DFT results

Crystal	Symmetry	Case	expt.	Functional	Remark	Result
Mn2VS3	Pmmn, #59	-	-	r2SCAN+rVV10	-	formation enthalpy -1.18 eV/atom
CuInZrTe4	P4/nmm, #129	-	-	r2SCAN+rVV10	-	formation enthalpy -0.36 eV/atom
TaCr2C2P	P63/mmc	-	-	r2SCAN meta-GGA	-	decomposition energy ΔE_d (compound minus competing phases) 37 meV atom⁻¹
copper(II) metaarsenite	P4_2/mbc, #135	-	volume 14.65 Å³/atom (diffraction)	HSE06+D3	-	volume 14.4 Å^3/atom
Ag2Al	I4/mmm, #139	-	-	the learned potential PET-MAD, at its own relaxed structure and not DFT's	-	mean atomic volume of the MLFF-optimized structure 16.34 Å^3/atom; E_f (MLIP energies, MLIP-relaxed geometries) -0.037 eV/atom; energy relative to competing phases from a machine-learning potential at its own optimized geometries 6 meV atom⁻¹
ScGaO2	P2_1/c, #14	-	-	r2SCAN meta-GGA	-	volume 13.1 Å^3/atom
Gd2MoO5	P2/m, #10	-	-	r2SCAN meta-GGA	-	volume 13.7 Å^3/atom
MnFe2B(021) slab	Pnma, #62	-	-	DFT (PBEsol)	-	E_surf 3.38 J/m^2
Ca3TbAlTi3O12	Pc, #7	-	-	B3LYP	4f levels left out	calculated E_gap 4.64 eV
Co2SiPN4	I-4, #82	-	-	r2SCAN meta-GGA	-	formation enthalpy -0.50 eV/atom
Co4H	Pm-3m	double counting: fixed, kelvin: 600	-	PBEsol+DMFT at 600 K with a fixed double counting	-	magnetic-ion share of the DMFT DOS at the gap edge where that share is smaller (0 if gapless or if a wide band sets the gap) 0.00 %
Cu2FeAlO5	Cmcm	-	-	r2SCAN+U	-	largest atom-resolved magnetic moment 3.63 Bohr magnetons; magnetic polarization J 0.00 T; unsigned degree of spin polarisation at E_F 0.00 %; E(lowest non-FM order) − E(FM) -77 meV per magnetic atom
Rb4Ho4TcGe	P2_1/m, #11	-	-	r2SCAN meta-GGA	4f moments left out; the magnetic order is undecided	largest atom-resolved magnetic moment 0.10 Bohr magnetons; magnetic polarization J 0.01 T; unsigned degree of spin polarisation at E_F 9 %
YMo3O6	Ia-3, #206	-	-	r2SCAN+U	-	net magnetic moment μ 0.00 μB/atom
Mn2Fe3F13	Cmmm, #65	-	-	r2SCAN+U	-	formation enthalpy -2.72 eV/atom
Li2Y2FeS5	C2/m, #12	-	-	r2SCAN meta-GGA	-	ρ_calc 3.52 g/cm3; decomposition energy ΔE_d (compound minus competing phases) 58 meV atom⁻¹; cohesive energy per atom 4.83 eV/atom